Simulation summary

Formula  Symmetry  Case  measured  Method  Remark  Atomic volume [Å³/atom]
Ba2SrCa  P4mm  -  -  OFR2  -  54.2
K4CdAs2  R-3m  -  volume 38.42 Å³/atom (diffraction)  PBEsol  -  37.5
ScInN2  P4/nmm  -  -  r2SCAN  -  12.1
HgZn2Te3  Imm2  -  -  optB88-vdW  -  31.5
MgCd2S3  I-4m2  +0.5% uniaxial strain along [001]  -  LDA  -  23.1
AlB2-type MgB2  P6/mmm  +1.5% uniaxial strain parallel to [11-20]  unstrained MgB2 (P6/mmm): volume 9.68 Å³/atom (diffraction)  PBEsol  -  9.6
rocksalt PbSe  -  -  volume 28.71 Å³/atom (diffraction)  r2SCAN  -  29.5
HfTiAu2  P4mm  -0.75% biaxial strain in the (001) plane  -  r2SCAN+D3(BJ)-ATM  -  17.8
GeTe3  P4/mmm  -  -  PBEsol  -  28.9
RbMg3ZnPAs2  Pmm2  -  -  optB88-vdW  -  24.6
Mn2CoGa  F-43m  -  -  PBEsol  doubtful  11.4
CdSiP2  I-42d  +1% uniaxial strain along [100]  -  LDA  -  20.5